WMoSe3Te, atomically thin sheet, -1.5% uniaxial strain along a shortest lattice vector / PET-OMat-S (machine-learned potential) / E_strain: 2.203 meV atom⁻¹ / uniaxial stress as force per unit width (positive for tension): -1.460 N/m
vanadium nitride (VN) (space group P63mc) / r2SCAN (remark: doubtful: it includes the strain energy of another functional's geometry) / enthalpy of formation: -0.98 eV atom⁻¹; vs expt.: VN (B1, Fm-3m): formation enthalpy = -217.3 kJ/mol
Cs2PbSnBr6 (space group Fm-3m), +1.6% uniaxial strain along [001] / revTPSS / calculated minimum vertical band gap: 1.113 eV
BiAlSb2Te6 (space group R3m), +0.8% biaxial strain in the (0001) plane / r2SCAN+D3(BJ) / perpendicular strain ε_⊥ along the (0001) normal: -0.836 %
TiCo2Cu (space group P3m1) / PBEsol / magnetic moment per atom: 0.74 μB per atom
cadmium selenate (CdSeO4) (space group Cmcm), on the lattice of MgSeO4 / PBE / lowest zone-center optical phonon frequency (negative if imaginary): -27.19 cm^-1
Y2Mn2O3S3 (space group P-4m2) / PBEsol / enthalpy of formation: -1.75 eV atom⁻¹
vanadium borate (VBO3) (space group R-3c), on the lattice of CrBO3 / PBEsol / electronic DOS in a window of about ±0.2 eV centered on the Fermi energy: 0.386 states/eV per atom / spin polarisation of the electronic states near the Fermi level: 100 % / maximum local spin moment: 1.531 μ_B
Mn6Pt5Cu (space group Pmmm) / SCAN / electronic DOS in a window of about ±0.4 eV centered on the Fermi energy: 0.340 states/eV per atom / spin polarisation of the electronic states near the Fermi level: -17.61 % / maximum local spin moment: 4.111 μ_B
AlGaO3 (space group R3c), +2% biaxial strain in the (11-20) plane, other dimensions held / PBE+D3 / calculated bandgap energy: 3.18 eV; vs expt.: AlGaO3 (alloy, R-3c): band gap = 6.45 eV (film, XPS energy-loss onset)
wurtzite germanium carbide (space group P63mc), started as wurtzite / PBEsol / ΔE (vs. P3m1 phase): 2.81 meV atom⁻¹
CoNi2Sn6 (space group I4/mmm) / SevenNet-0 (machine-learned potential) / elastic constant C44: 15.84 GPa
Co3Mn (space group Pm-3m), +1% biaxial strain in the (001) plane / PBE (remark: doubtful) / cell volume per atom: 10.4 Å³/atom
rhombohedral LAO / optB88-vdW / cell volume per atom: 11.2 Å³/atom; vs expt.: volume = 11.05 Å³/atom (diffraction)
rutile vanadium dioxide / PBEsol / magnetic moment per atom: 0.33 μB per atom
LiNa2CuSe2 (space group P-6m2) / PBEsol / a: 4.155 Å / c-axis length: 7.901 Å / mass density: 3.857 g/cm^3 / average nearest-neighbor distance: 2.631 Å / shortest bond length from Na to its first coordination sphere: 3.095 Å / distance from Na to its farthest first-shell neighbor: 3.120 Å
β-chromium(III) phosphate (space group Cmcm) / r2SCAN (remark: not the ground state) / a: 5.169 Å / b lattice parameter: 7.776 Å / c-axis length: 6.146 Å / mass density: 3.951 g/cm^3 / average nearest-neighbor distance: 1.599 Å / shortest bond length from P to its first coordination sphere: 1.503 Å; vs expt.: a = 5.165, b = 7.75, c = 6.131 Å (on the paper's own axes)
In2PAs (space group R3m) / PBE+D3(BJ) / cell volume per atom: 26.9 Å³/atom
CoNi4Si10 (space group I4/m), +1% biaxial strain in the (001) plane / PBEsol / electronic DOS in a window of about ±0.4 eV centered on the Fermi energy: 0.238 states/eV per atom / average in-plane stress (σ_xx + σ_yy)/2 (tensile > 0): 1.958 GPa
LiCdNi2F7 (space group Imma) / PBE+U / a: 7.152 Å / b lattice parameter: 7.336 Å / c-axis length: 10.22 Å
cesium arsenide (Cs3As) (space group Fm-3m), at 2 GPa / r2SCAN+SOC / Voigt–Reuss–Hill shear modulus: 6.91 GPa / E_VRH: 18.85 GPa / elastic constant C11: 24.48 GPa / elastic constant C12: 22.36 GPa / elastic constant C44: 18.25 GPa
Cu2InAlO4 (space group P-3m1) / PBE / a: 3.110 Å / c-axis length: 11.64 Å / mass density: 5.668 g/cm^3 / average nearest-neighbor distance: 1.916 Å / shortest bond length from O to its first coordination sphere: 1.858 Å / distance from O to its farthest first-shell neighbor: 2.012 Å
Ba5Bi3 (space group P63/mcm) / PBEsol / cell volume per atom: 43.6 Å³/atom
Zr6NiZn (space group Pm-3), +0.8% uniaxial strain along [111] / PET-MAD-S 1.6 (machine-learned potential) / E_strain: 0.386 meV atom⁻¹ / longitudinal stress in uniaxial tension (+) or compression (−): 0.742 GPa
MgZn5O6 (space group Cm) / MACE-MPA-0 (machine-learned potential) / Voigt–Reuss–Hill shear modulus: 40.92 GPa / E_VRH: 111.0 GPa / Poisson's ratio (Voigt–Reuss–Hill average): 0.357 / longitudinal wave velocity of the polycrystalline aggregate: 6.061 km/s / transverse elastic wave velocity in the polycrystal: 2.860 km/s / Debye temperature from elastic constants: 414.3 K
BiAlO3 (space group R3m) / r2SCAN (remark: doubtful: it includes the strain energy of another functional's geometry) / enthalpy of formation: -1.58 eV atom⁻¹
WAl5 (space group P6322) / r2SCAN / elastic constant C33: 316.0 GPa / elastic constant C44: 119.5 GPa
In2GaSbAs2 (space group Imm2) / WC / enthalpy of formation: -0.19 eV atom⁻¹
Al2TeSe (space group R3m) / PBE+D3(BJ) / calculated minimum vertical band gap: 1.268 eV
TiAg3Al8 (space group C222) / MACE-MPA-0 (machine-learned potential) / cell volume per atom: 18.1 Å³/atom
TlBiCl4 (space group Cmmm) / PET-OMAD-S (machine-learned potential) / cell volume per atom: 34.4 Å³/atom
K3TeF (space group Pm-3m) / PBEsol / direction-averaged hole mass m_h (harmonic mean): 0.649 m₀